Compound, Space group, System, Theory, Heat of formation [eV per atom], measured
Tb2Ir2Hg, "C2/c, #15", -, r2SCAN meta-GGA, -0.77, -
La3TeS2, "P-3m1, #164", -, DFT (PBEsol), -2.02, -
CTe8S7O32, P1, -, HSE06 hybrid DFT, -0.98, -
Co2Si3, "P63/mmc, #194", NM calculation, r2SCAN meta-GGA, -0.28, -
Zn7Sb2O12, "C2/c, #15", -, r2SCAN meta-GGA, -1.61, -
orthorhombic LaCrO3, -, -, r2SCAN+U, -3.20, "formation enthalpy -1536 kJ/mol (298.15 K, from solid-state cell emf measured at 875-1175 K)"
FeCoNi2, "P4/mmm, #123", -, r2SCAN meta-GGA, -0.10, -
Cd2ZnSe3, "Cc, #9", -, r2SCAN meta-GGA, -0.79, -
Ag2CdIn2Sn, R3m, -, r2SCAN+rVV10, 0.00, -
La2ZrN, "Immm, #71", -, r2SCAN+rVV10, -0.82, -
KDyS2, "R-3m, #166", -, r2SCAN+rVV10, -2.21, -
kesterite Ag2ZnGeS4, I-4, -, r2SCAN meta-GGA, -0.49, "Ag2ZnGeS4 (phase not stated): formation enthalpy -0.5816 eV/atom (298.15 K, from equilibrium with GeS, Ge and ZnS, extrapolated from about 500 K, EMF of galvanic cells)"
In2BiAs, I-42d, -, HSE06+D3, -0.10, -
Hf2MnSi2, "P4/mbm, #127", -, r2SCAN meta-GGA, -0.72, -
ordered Ga0.25Al1.75O3, "R-3, #148", -, r2SCAN meta-GGA, -3.15, -
Lu3Sb5O12, "I-43m, #217", -, r2SCAN meta-GGA, -2.38, -
Ti7NbC8, "Fm-3m, #225", -, r2SCAN meta-GGA, -0.96, -
Ni2Ir, Immm, -, r2SCAN meta-GGA, 0.02, -
Cu2ZnSiTe2S2, C2, -, HSE06 hybrid DFT, -0.45, -
ZnP2, "C2/c, #15", -, r2SCAN+rVV10, -0.29, "ZnP2 (phase not stated): formation enthalpy -24.3 kcal/mol, or -0.351 eV/atom (298 K)"
LaNi2Ga5, "Immm, #71", -, r2SCAN meta-GGA, -0.56, -
hexagonal Li2O2, "P63/mmc, #194", -, r2SCAN meta-GGA, -1.53, formation enthalpy -636 kJ/mol (hexagonal)
ZnNiO2, "R-3m, #166", -, r2SCAN+U, -1.41, -
In17GaAl18P36, Pm, -, r2SCANh, -0.58, -